Simulation summary

formula	space group	case	theory	remark	result	lab value
K2TaNbO6	R3m	-4.5% biaxial strain in the (11-20) plane, other dimensions held	DFT-r2SCAN	doubtful	energy relative to the unstrained cell 79.34 meV/atom	-
trigonal zirconium ditelluride (ZrTe2)	P-3m1	at 4 GPa	PBE+D3(BJ)	-	change in volume -8.313 %	-
chromium(III) chloride (CrCl3)	-	ultrathin sheet, biaxial in-plane strain ε = +1.5%	DFT-PBEsol	-	calculated band gap 1.69 eV	-
cubic titanium arsenide (TiAs)	Fm-3m	-	DFT-PBE	-	elastic constant C44 39.72 GPa; Poisson's ratio (Hill average) 0.272; longitudinal speed of sound in a polycrystal 5.864 km/s; transverse speed of sound in a polycrystal 3.281 km/s; elastic Debye temperature 418.6 K	-
hexagonal Nb2VRh9	P63/mmc	-	DFT-PBE	-	volume 14.5 Å³ per atom	-
zinc chloride (ZnCl2)	-	ultrathin sheet, biaxial in-plane strain ε = +2%	DFT-PBE	-	energy relative to the unstrained cell 4.254 meV/atom; mean in-plane stress, positive in tension 1.039 N/m	-
MoTe2	-	sheet	HSE06@PBE	-	ionization potential 4.92 eV	-
defect chalcopyrite mercury thiogallate	-	(001)-plane biaxial strain: +1%	DFT-PBEsol	-	lattice constant a 5.566 Å; lattice constant c 10.12 Å; density 4.963 g/cm³; mean distance to the nearest neighbour 2.324 Å; shortest distance from Ga to its first shell of neighbours 2.287 Å; longest distance from Ga to its first shell of neighbours 2.288 Å	unstrained HgGa2S4 (chalcopyrite type, I-4): density = 4.95 g/cm³; unstrained HgGa2S4 (defect chalcopyrite, I-4): a = 5.507, c = 10.23 Å (298 K)
Li2Nb2O3Te3	R3	-	SevenNet-l3i5 (machine-learned potential)	-	volume 19.4 Å³ per atom	-
monoclinic TiPtSe4	C2/m	-	DFT-r2SCAN	-	calculated band gap 0.00 eV	-
In5AlN6	Cm	at 5 GPa	DFT-PBEsol	-	volume 14.1 Å³ per atom	-
rhombohedral Pt4Au3	R3m	+3% [0001] uniaxial strain	DFT (LDA)	-	mean transverse strain -0.958 %	-
cubic AlIn3P4	P-43m	-	DFT-PBEsol	doubtful	static dielectric constant 13.1	-
rhombohedral GeSi3	R3m	+2.4% [0001] uniaxial strain	DFT-PBEsol	-	lattice constant a 3.866 Å; lattice constant c 77.80 Å; density 3.105 g/cm³; mean distance to the nearest neighbour 2.379 Å; shortest distance from Si to its first shell of neighbours 2.371 Å; longest distance from Si to its first shell of neighbours 2.439 Å	-
CoNiGeSi	Pmm2	-2.4% biaxial strain in the (010) plane	DFT-PBEsol	-	lattice constant a 2.897 Å; lattice constant b 3.444 Å; lattice constant c 4.639 Å; density 7.831 g/cm³; mean distance to the nearest neighbour 2.294 Å; shortest distance from Ni to its first shell of neighbours 2.315 Å	-
hexagonal Mo2CoNiP2	P-62m	sheared by +3% between the [0001] and [1-100] axes	DFT-PBE	-	mean distance to the nearest neighbour 2.280 Å; shortest distance from Co to its first shell of neighbours 2.191 Å; longest distance from Co to its first shell of neighbours 2.855 Å	-
AlB3N4	Imm2	at 1 GPa	PET-OMAD-S+D3(BJ) (machine-learned potential)	-	volume 9.8 Å³ per atom	-
trigonal Ga3B3N4P2	P3m1	at 6 GPa	r2SCAN+rVV10	-	density of states within about 0.4 eV of the Fermi level 0.246 states/eV per atom	-
monoclinic SnSiO4	P2	-3% [010] uniaxial strain	DFT-PBEsol	-	longest distance from Si to its first shell of neighbours 1.648 Å; mean transverse strain 0.596 %	-
hexagonal close-packed ruthenium	-	(0001)-plane biaxial strain: -0.5%	DFT-PBEsol	-	lowest optical phonon at the zone centre (negative if imaginary) 196.3 cm⁻¹	-
C15 ZrW2	-	(001)-plane biaxial strain: +2.25%	EAM (force field)	-	volume 19.0 Å³ per atom	unstrained ZrW2 (Fd-3m): volume = 18.51 Å³/atom (diffraction)
tetragonal Th2N2Se	I4/mmm	-	DFT-r2SCAN	-	volume 20.6 Å³ per atom	-
hexagonal W4Mo3N7	P-6m2	(11-20)-plane biaxial strain: -2.4%	DFT-r2SCAN	-	density of states within about 0.4 eV of the Fermi level 0.520 states/eV per atom; energy relative to the unstrained cell 30.19 meV/atom; mean in-plane stress, positive in tension -20.08 GPa	-
orthorhombic InBAsSb	Pmm2	(001)-plane biaxial strain: +0.5%	DFT-PBEsol	-	lattice constant a 3.446 Å; lattice constant b 4.068 Å; lattice constant c 6.381 Å; density 5.984 g/cm³; mean distance to the nearest neighbour 2.283 Å; shortest distance from B to its first shell of neighbours 2.072 Å	-
NaSb	Fd-3m	-	DFT-PBE	-	formation energy -0.15 eV per atom	NaSb (P21/c): formation enthalpy = -62.75 kJ/mol, or -0.3252 eV/atom (298.15 K, National Bureau of Standards selected value)
rhombohedral Pt2Ni5	R-3m	opposite spins on successive (11-20) layers	DFT-PBEsol	doubtful	density of states within about 0.4 eV of the Fermi level 1.961 states/eV per atom	-
orthorhombic Sn2GeSiO8	Pmmm	-	rigid-ion Morse (force field)	-	lowest optical phonon at the zone centre (negative if imaginary) -176.3 cm⁻¹	-
As2Te2Se	R3m	-	HSE06@PBE	doubtful	calculated band gap 0.37 eV	As2Te2Se (amorphous): optical gap = 0.83 eV (298 K, glass; edge at 15% transmission, 0.178 cm thick (absorption about 8 cm-1), optical transmission)
La6AlPb	P4/mmm	-	revPBE	-	calculated band gap 0.00 eV	-
trigonal Ge5C7	P3m1	-	GFN1-xTB (tight binding)	-	volume 11.7 Å³ per atom	-
orthorhombic Au3Ag3Sn2	Pmm2	-0.8% [010] uniaxial strain	DFT-PBEsol	-	longest distance from Ag to its first shell of neighbours 3.093 Å; mean transverse strain 0.315 %	-
μ-Mo6Co7	-	(0001)-plane biaxial strain: -0.8%	SevenNet-l3i5 (machine-learned potential)	-	energy relative to the unstrained cell 2.580 meV/atom; mean in-plane stress, positive in tension -4.050 GPa	-